{"formula": "Fe2CoAl", "sg": "P4/mmm", "xc": "GGA-PBE", "V/N [Å³/atom]": 11.9}
{"formula": "FeMnNi₃Pt₃", "sg": "P4̄m2", "xc": "GGA-PBEsol", "V/N [Å³/atom]": 12.7}
{"formula": "YGaN2", "sg": "P3m1", "case": "on the lattice of InGaN2", "xc": "LDA", "calculated E_g^dir [eV]": 2.007}
{"formula": "cesium-I", "xc": "PBE+D3(BJ)", "V/N [Å³/atom]": 110.0, "experiment": "volume = 110.45 Å³/atom (5 K, diffraction)"}
{"formula": "SnSeTe", "sg": "Pm", "xc": "PBE+D3(BJ)", "ΔH_f [eV per atom]": -0.23}
{"formula": "Bi₂HgSn", "sg": "R3m", "xc": "PET-MAD-S 1.6 (machine-learned potential)", "elastic constant C44 [GPa]": 5.69, "Poisson's ratio (Hill)": 0.392, "longitudinal acoustic velocity (polycrystalline average) [km s⁻¹]": 2.478, "v_t (polycrystal) [km s⁻¹]": 1.043, "Debye temperature from elastic constants [K]": 104.0}
{"formula": "wurtzite CdSe", "sg": "P63mc", "case": "+1.6% biaxial strain in the (11-20) plane, other dimensions held", "xc": "GGA-PBEsol", "mean NN distance [angstrom]": 2.662, "shortest center-to-vertex distance in the Cd coordination polyhedron [angstrom]": 2.662, "maximum distance from Cd to its first-shell neighbors [angstrom]": 2.673}
{"formula": "S₇SeSn₄", "sg": "P3m1", "case": "-1.2% equibiaxial strain in (0001)", "xc": "PBE+D3(BJ)", "lattice parameter along the a axis [angstrom]": 3.645, "unit-cell parameter c [angstrom]": 23.55, "density [g/cc]": 4.770, "mean NN distance [angstrom]": 2.585, "shortest center-to-vertex distance in the Se coordination polyhedron [angstrom]": 2.675, "maximum distance from Se to its first-shell neighbors [angstrom]": 2.675}